First-principles data

According to r2SCAN, diantimony trioxide (Sb2O3) [P42/nmc] has a V/N of 16.7 Å³ per atom. Measurements on Sb2O3 (Fd-3m) find a volume of 17.34 Å³/atom (diffraction).
According to PBE, Cs2MnCl6 [Fm-3m] has a V/N of 32.3 Å³ per atom.
At the r2SCAN level, ErOs2Si2 [I4/mmm] shows a V/N of 16.4 Å³ per atom. Experiment gives it a volume of 16.31 Å³/atom (diffraction).
At the PBE level, BaLaScO4 [Cmc21] shows a V/N of 15.9 Å³ per atom.
At the r2SCAN+U level, Mn2FeTaO6 [R3] shows a V/N of 11.2 Å³ per atom.
According to r2SCAN+rVV10, molybdenum(V) oxide (Mo2O5) [P-1] has a V/N of 13.6 Å³ per atom.
According to r2SCAN+rVV10, NaSrSb [P-62m] has a V/N of 31.5 Å³ per atom.
At the r2SCAN+rVV10 level, AgZnNbSe4 [P-42m] shows a V/N of 27.9 Å³ per atom.
At the r2SCAN level, LaEu2F7 [Imm2] shows a V/N of 14.7 Å³ per atom.
According to r2SCAN+rVV10, Mg2PCl [Pna21] has a V/N of 24.5 Å³ per atom.
At the PBE level, vacancy-ordered double perovskite rubidium hexabromotitanate(IV) shows a V/N of 35.0 Å³ per atom.
According to r2SCAN, TcMnAl2 [Fm-3m] has a V/N of 13.8 Å³ per atom.
At the HSEsol level, NaLiSnTe2 [P4/nmm] shows a V/N of 27.3 Å³ per atom.
At the r2SCAN level, CsInGa2 [Imm2] shows a V/N of 29.3 Å³ per atom.
At the HSE06 level, ordered K0.5Na0.5F [I41/amd] shows a V/N of 16.1 Å³ per atom.
At the r2SCAN+U level, iron tetrapolyvanadate (Fe2V4O13) [P2/m] shows a V/N of 19.3 Å³ per atom. As measured, Fe2V4O13 (P21/c) has a volume of 14.63 Å³/atom (153 K, diffraction).
According to r2SCAN, CaTiN2 [P4/nmm] has a V/N of 13.4 Å³ per atom. Measurements on CaTiN2 (Pmmn) find a volume of 13.41 Å³/atom (293 K, diffraction).
According to r2SCAN, CaIrGe3 [I4mm] has a V/N of 19.5 Å³ per atom.
According to r2SCAN, HfCo3BeB [P6/mmm] has a V/N of 10.5 Å³ per atom.
According to r2SCAN, KAgF6 [R-3m] has a V/N of 14.9 Å³ per atom.
According to r2SCAN, K2PdP2 [Cmcm] has a V/N of 26.4 Å³ per atom. When it is measured, the volume is 26.05 Å³/atom (diffraction).
According to r2SCAN, TlYI4 [P-1] has a V/N of 46.5 Å³ per atom.
According to r2SCAN, EuCu3O4 [Pm-3n] has a V/N of 11.2 Å³ per atom.
According to r2SCAN, LiLa2ReO6 [P21/c] has a V/N of 12.5 Å³ per atom.
According to PBE, NbMo4Si3 [C2/m] has a V/N of 14.7 Å³ per atom.
According to HSE06, lithium beryllium phosphate (LiBePO4) [Cc] has a V/N of 10.0 Å³ per atom.
At the r2SCAN level, BaSrAsI [P-3m1] shows a V/N of 39.3 Å³ per atom.
At the r2SCAN+rVV10 level, MnSc2O2I4 [P-4m2] shows a V/N of 25.4 Å³ per atom.
According to r2SCAN, LiYbAlF6 [P-31c] has a V/N of 11.9 Å³ per atom.
At the r2SCAN level, Hf3Rh5 [Pbam] shows a V/N of 16.1 Å³ per atom. Experiment gives Hf3Rh5 (Pbam) a volume of 15.90 Å³/atom (diffraction).
According to PBE, ScH2(BH4) [Pban] has a V/N of 7.3 Å³ per atom.
At the r2SCAN level, LaCo2Ni3 [Cmmm] shows a V/N of 14.4 Å³ per atom.